crystal  space group  case  experiment  functional  remark  result
Sc5InN6  P2/m, #10  under uniaxial strain of -1% in the [010] direction  -  PBEsol0  -  calculated direct band gap 2.190 eV
Li3PO4  Pnma  -1% biaxial strain in the (001) plane  unstrained Li3PO4 (Pnma): volume 9.93 Å³/atom (diffraction)  PBEsol  -  volume per atom 10 Å^3/atom
MgCdBr4  -  sheet  -  r2SCAN  -  valence band maximum below the vacuum level 7.6 eV
TaMo2N3  P-3m1, #164  under 3 GPa  -  SCAN  -  electronic density of states near the Fermi level (within about 0.2 eV) 0.544 states/eV per atom
MoSeTe  -  nanosheet, uniaxial strain of -0.75% in the sheet plane, transverse to the shortest primitive vector  -  Stillinger-Weber (force field)  without LO-TO splitting  top zone-centre optical mode 379 cm⁻¹
TiSe2O6  P21/c, #14  ε_biax = +3% in the (100) plane  -  PBEsol  -  calculated electronic band gap 2.5 eV
CoAg  P-6m2  on the lattice of CoCu  -  rSCAN  -  electronic density of states near the Fermi level (within about 0.2 eV) 0.503 states/eV per atom; average Fermi velocity 5.684 10⁵ m/s; spin polarization near EF -52.41 %; maximum site-projected spin moment 1.819 Bohr magnetons
KAsGeO  R3m, #160  -  -  PBEsol  -  volume per atom 32 Å^3/atom